DFT results

PET-OMat-S (machine-learned potential) gives Pt$_{3}$Nb (Pm$\bar{3}$m) a Voigt–Reuss–Hill shear modulus of 79.18 GPa, an isotropic Young's modulus in the Voigt–Reuss–Hill (VRH) scheme of 214.6 GPa, a C$_{11}$ of 330.7 GPa, a C$_{12}$ of 204.9 GPa, a C$_{44}$ of 92.35 GPa and a Hill-averaged Poisson ratio of 0.355. r2SCAN+D3(BJ) predicts that PbZn$_{2}$Te$_{4}$ (I$\bar{4}$2m) has a density of states N(E) averaged over approximately E$_{F}$ ± 0.2 eV of 0.202 states/eV per atom. DFT (LDA) predicts that FeNi$_{3}$ (Pmmm) has a density of states N(E) averaged over approximately E$_{F}$ ± 0.2 eV of 1.120 states/eV per atom, an average electron speed at the Fermi level of 2.509 10⁵ m/s, a spin polarisation near the Fermi level of -51.17 %, a maximum atom-resolved spin moment of 2.466 μ_B and a ΔE (vs. Pm$\bar{3}$m phase) of 24.04 meV/atom. When FeNi3 (Pm-3m) is measured, the ordered moment is 2.75 μB (for Fe, neutron diffraction). HSE06+D3 predicts that C$_{5}$H$_{6}$N$_{2}$O$_{4}$ (P$\bar{1}$) (at 3 gigapascals) has a longest C–neighbour distance in the first coordination sphere of 1.306 Å and a relative change in volume ΔV/V$_{0}$ of -12.94 %. DFT (PBEsol) gives Sn$_{2}$Os$_{3}$Nb$_{2}$ (R3m) (-1% strain applied along the [0001] axis) (remark: doubtful: the gap is so narrow that the bands may be crossed or inverted) a calculated band-gap energy of 0.02 eV. PET-OMat-S (machine-learned potential) gives SnAg$_{2}$SrS$_{3}$Se (P1) (+0.75% strain applied along the [010] axis) an E(ε) − E(0) of 0.099 meV/atom and a uniaxial stress σ (positive in tension) of 0.158 GPa. DFT (PBEsol) predicts that FeRh$_{2}$Nb (P4/mmm) has a volume of 14.2 Å3/atom. PET-OMat-S (machine-learned potential) predicts that Fe$_{5}$Eu (P6/mmm) has a Voigt–Reuss–Hill shear modulus of 47.79 GPa, an isotropic Young's modulus in the Voigt–Reuss–Hill (VRH) scheme of 122.4 GPa, a C$_{11}$ of 138.8 GPa, a C$_{12}$ of 48.89 GPa, a C$_{13}$ of 76.66 GPa and a C$_{33}$ of 168.8 GPa.